Compound; Space group; System; Functional; Remark; Result; expt.
intermetallic Nb2Sn; I4/mmm; -; r2SCAN; -; "lattice constant a 3.551 Å; lattice parameter c 9.109 Å; volumetric mass density 8.807 g cm⁻³; average nearest-neighbor distance 2.903 Å; shortest interatomic contact 2.870 Å"; -
L12 GeMn3; Pm-3m; -; r2SCAN; -; lattice constant a 3.785 Å; a = 3.802 Å (powder, X-ray Rietveld refinement)
AsCuO4; I-4; -; r2SCAN; -; "lattice constant a 5.627 Å; lattice parameter c 4.830 Å"; -
intermetallic Cu5Sn; F-43m; -; r2SCAN; -; lattice constant a 6.847 Å; -
intermetallic Au2Ag7Ga2; C2/m; -; r2SCAN; -; "lattice constant a 5.712 Å; unit-cell edge length b 8.130 Å; lattice parameter c 8.275 Å; volumetric mass density 11.16 g cm⁻³; average nearest-neighbor distance 2.686 Å; angle β between the conventional lattice vectors a and c 94.02 degrees"; -
zinc metasilicate; Pnc2; Mg_Zn, 1 in 8; PBEsol; -; "lattice constant a 4.968 Å; unit-cell edge length b 7.201 Å; lattice parameter c 4.846 Å; mean distance between the dopant and its 6 nearest neighbours 2.102 Å; ΔV/V (per-atom volumes) -0.137 %"; -
chalcopyrite BCuS2; -; Pb_Cu, 25% Pb; r2SCAN; -; "lattice constant a 5.334 Å; lattice parameter c 8.704 Å; mean distance between the dopant and its 4 nearest neighbours 2.694 Å; ΔV/V (per-atom volumes) 10.10 %"; -
TaMo4CN4; P3m1; O substituting for C, 1 in 4; r2SCAN; -; "lattice constant a 2.893 Å; lattice parameter c 14.20 Å; mean distance between the dopant and its 6 nearest neighbours 2.232 Å; ΔV/V (per-atom volumes) 0.253 %"; -
Mg3Y3PdCu2; P-62m; -; r2SCAN; -; "lattice constant a 7.450 Å; lattice parameter c 4.026 Å; volumetric mass density 4.918 g cm⁻³; average nearest-neighbor distance 2.848 Å; shortest interatomic contact 2.705 Å"; -
BaSrSi (barium strontium silicide); F-43m; -; r2SCAN; -; lattice constant a 7.839 Å; -
wurtzite GaN; P63mc; Be substituting for Ga, 1 in 18; r2SCAN; -; "lattice constant a 3.162 Å; lattice parameter c 5.159 Å; mean distance between the dopant and its 4 nearest neighbours 1.820 Å; ΔV/V (per-atom volumes) -1.797 %"; -
ordered GaTe0.5Se0.5; P6_3mc; Sb_Te, under +0.8% of biaxial strain in the (0001) plane, 12.5% Sb; rev-vdW-DF2; -; "lattice constant a 3.987 Å; lattice parameter c 16.26 Å; mean distance between the dopant and its 3 nearest neighbours 2.637 Å; ΔV/V (per-atom volumes) -0.768 %"; -
ordered Cd0.5Zn0.5S0.75Se0.25; Fmm2; Cu_Zn, 25% Cu; r2SCAN; -; "lattice constant a 7.953 Å; unit-cell edge length b 8.003 Å; lattice parameter c 11.46 Å; mean distance between the dopant and its 4 nearest neighbours 2.333 Å; ΔV/V (per-atom volumes) -1.381 %"; -
scheelite-type barium tungstate; I4_1/a; Zr_W, 1 in 8; r2SCAN; -; "lattice constant a 5.676 Å; lattice parameter c 12.62 Å; mean distance between the dopant and its 4 nearest neighbours 1.973 Å; ΔV/V (per-atom volumes) 0.673 %"; -
intermetallic NbIr2Co; P4/mmm; Mn_Co, 1 in 8; r2SCAN; doubtful; "lattice constant a 3.895 Å; lattice parameter c 3.740 Å; mean distance between the dopant and its 12 nearest neighbours 2.740 Å; ΔV/V (per-atom volumes) 2.013 %"; -
intermetallic Ni2AuIn2; P4/mbm; -; r2SCAN; -; "lattice constant a 6.922 Å; lattice parameter c 3.339 Å; volumetric mass density 11.29 g cm⁻³; average nearest-neighbor distance 2.600 Å; shortest interatomic contact 2.548 Å"; -